crystal	space group	case	theory	result	experiment
calcium hexafluorotitanate (CaTiF6)	Fm-3m	-	SevenNet-0+D3(BJ) (machine-learned potential)	atomic volume 18 A^3/atom	CaTiF6 (R-3m): volume 16.99 Å³/atom (diffraction)
TlSiS3	P-31m	-	DD-RSH-CAM	computed lowest direct band-gap energy E_dir 1.996 eV	-
GeSi3	P3m1	at 8 GPa	B1WC	computed energy gap 0.9 eV	-
tungsten phosphide (WP)	I4_1md	-	PET-OMAD-S (machine-learned potential)	ΔH_f -0.4 eV per atom	-